Calculated properties

With BLYP, we obtain for orthorhombic NaCdSb (space group Pnma, no. 62) ((100) plane strained biaxially by -1.2%) (remark: doubtful: the gap is so narrow that the bands may be crossed or inverted) a theoretical bandgap of 0.1 eV.
Calculations on 4H-SiC with HSE06@PBE yield a theoretical bandgap of 3.2 eV. In the lab, it shows a band gap of 3.26 eV (4H, 300 K).
Calculations on diamond (C) ((111) plane strained biaxially by -0.75%) with HSE06 hybrid DFT yield a theoretical bandgap of 5.4 eV. As measured, unstrained C (diamond, Fd-3m) has a band gap of 5.5 eV (298 K).
Calculations on wurtzite MgO (space group P6_3mc, no. 186) with HSE06 hybrid DFT yield a theoretical bandgap of 5.0 eV. Experimentally, MgO (Fm-3m) has a band gap of 7.8 eV.
Calculations on monoclinic SiGe2N4 (space group P2_1/m, no. 11) (shear strain of +2.25% between the [001] and [010] directions) with GGA-PBEsol yield a theoretical bandgap of 2.7 eV.
Calculations on rhombohedral ordered Mg0.5Zn0.5GeO3 (space group R3, no. 146) (uniaxial strain ε = -2.4% along [11-20]) with mBJ yield a theoretical bandgap of 4.9 eV.
With PBE+D3, we obtain for hexagonal Li3Bi (space group P6_3/mmc, no. 194) (uniaxial strain ε = -2.4% along [0001]) a theoretical bandgap of 0.4 eV. Measurements on unstrained Li3Bi (Fm-3m) find a band gap of 0.7 eV (thermal gap).
Calculations on monoclinic ordered InAl0.5Ga0.5Se3 (space group Cm, no. 8) with HSE06@PBE yield a theoretical bandgap of 1.0 eV.